Computed values

formula	space group	case	theory	remark	V/N [Å3/atom]	measured
LiScTaCoCu₂Al₃	Pm	-0.8% biaxial strain in the (001) plane	HSE06	-	15.0	-
niobium selenide (Nb₂Se₃)	P2₁/m	+3.6% biaxial strain in the (100) plane	GFN1-xTB (tight binding)	-	19.0	unstrained Nb2Se3 (P21/m): volume 20.02 Å³/atom (diffraction)
AgCN	R3m	-0.5% biaxial strain in the (11-20) plane	rev-vdW-DF2	-	18.4	-
Hf₂CN	C2/m	at 4.5 GPa	r²SCAN	-	11.8	-
Sr3Rh7Cu2	R-3m	at 5 GPa	HSE06	-	17.1	-
CsGeO₆Cl	P312	-	PBEsol	-	14.6	-
PbSe	Pm-3m	-	WC	-	25.4	PbSe (Fm-3m): volume 28.67 Å³/atom (298 K, diffraction)
NiAu3In	I4mm	-1% biaxial strain in the (100) plane	r²SCAN	-	16.9	-
niobium boride (Nb₃B₂)	P4/mbm	-1.2% biaxial strain in the (001) plane	r²SCAN	-	12.5	-
Ga4Al3As7	R3	at 6 GPa	PBEsol	-	21.2	-
intermetallic Pd₂CdAuZn	Cmcm	-	PBEsol	-	15.5	-
intermetallic Zr₆FeGaSn	P6̄	-1% biaxial strain in the (0001) plane	r²SCAN	-	20.4	-
AgCu₂S₂O₁₀	C2/m	at 7.5 GPa	PBEsol	doubtful: a label or description may not fit the structure that was computed	10.7	-
C18H14O2S2	P-1	-	r2SCAN+rVV10	-	10.1	volume 10.94 Å³/atom (293 K, diffraction)
C7H4NiO2S7	C2/c	at 4 GPa	MACE-MPA-0+D3(BJ) (machine-learned potential)	-	13.6	C7H4NiO2S7 (C2/c) at ambient pressure: volume 15.38 Å³/atom (diffraction)
zirconium selenide (ZrSe₂)	R3̄m	-	r2SCAN+rVV10	-	26.4	-
GeI₃F	Pnma	at 4.5 GPa	r2SCAN+D3(BJ)	-	29.6	-
intermetallic Pd₄CoIr₇	C2	-	PBEsol	-	13.9	-
copper cadmium tin telluride (Cu₂CdSnTe₄)	Aem2	-	HSE06	-	30.7	-
hafnium zirconium vanadium selenide (HfZrV₂Se₈)	P2/m	at 4 GPa	rev-vdW-DF2	-	20.5	-
intermetallic Ag₉Cu	C2/m	-	PET-OMat-S (machine-learned potential)	-	17.3	-
potassium bismuth fluoride (KBiF₆)	R3̄	-	BLYP+U	-	18.0	KBiF6 (P-4c2): volume 17.33 Å³/atom (diffraction)
indium lead antimonide (InPbSb)	P6₃mc	-	PBEsol	-	30.4	-
cadmium selenide (CdSe)	P6₃/mmc	started as C2/m	r2SCAN+D3(BJ)	-	27.1	CdSe (P63mc): volume 28.05 Å³/atom (diffraction)